Calculated properties

With r²SCAN, we obtain for Ga₁₂CuY₄ (Im-3m, no. 229) an average volume per atom of 18.5 Å³/atom. With r²SCAN, we obtain for K₈CsBr (R-3m, no. 166) a density ρ of 1.22 g/cm3, an energy relative to competing phases of 14 meV/atom, a cohesive energy (E_coh) of 1.28 eV/atom and a N(EF) of 0.65 per eV per atom. Calculations on strontium nickelate (R32, no. 155) with r²SCAN+U+rVV10 yield a total magnetic moment per atom of 0.00 μB per atom. Calculations on Nb₄CAs₃(10-13) (P6₃/mmc, no. 194) with r²SCAN yield a surface formation energy of 2.13 J/m². Calculations on Ni₄PaDy₃B₁₆(111) (I-4m2, no. 119) (no spin) with r²SCAN yield a surface formation energy of 1.99 J/m². Calculations on CuBF₅ (C2/m, no. 12) with r²SCAN+U+rVV10 yield an average volume per atom of 12.5 Å³/atom. Calculations on NiAlSi (F-43m) with r²SCAN yield a total magnetic moment per atom of 0.00 μB per atom. Calculations on LaCaSiI₃ (P3m1, no. 156) with r²SCAN yield a density ρ of 4.44 g/cm3, an energy relative to competing phases of 16 meV/atom, a cohesive energy (E_coh) of 3.96 eV/atom and a N(EF) of 0.14 per eV per atom. Calculations on ZnBe₂As₂ (P-4m2, no. 115) with r²SCAN yield a total magnetic moment per atom of 0.00 μB per atom. As measured, Bi2O5Te (Aem2) has a band gap of 3.21 eV. Calculations on Bi₂O₅Te (P1, no. 1) with HSE06 yield a computed minimum direct energy gap of 3.16 eV and a computed Eg (with SOC) of 3.10 eV. As measured, YAsO4 (chernovite (zircon type), I41/amd) has a density of 4.85 g/cm³. With r²SCAN, we obtain for yttrium arsenate (P2₁/c, no. 14) a density ρ of 5.10 g/cm3, an energy relative to competing phases of 54 meV/atom and a cohesive energy (E_coh) of 5.63 eV/atom. Calculations on the (112) surface of BeWO4 (I-4) with r²SCAN+rVV10 yield a surface formation energy of 0.48 J/m². With r²SCAN, we obtain for Al₃Ir₂(001) (Immm, no. 71) a work function Φ of 3.13 eV. With HSE06, we obtain for ScNbO4 (P21/c) a total magnetic moment per atom of 0.00 μB per atom. Calculations on ZrPb₂Tl₂Te₅ (P4₁, no. 76) with r²SCAN+rVV10 yield a density ρ of 7.71 g/cm3, an energy relative to competing phases of 25 meV/atom and a cohesive energy (E_coh) of 3.55 eV/atom. With r²SCAN+rVV10, we obtain for Sn₆Hg (Cmcm, no. 63) a formation energy from the elements of 0.05 eV/atom.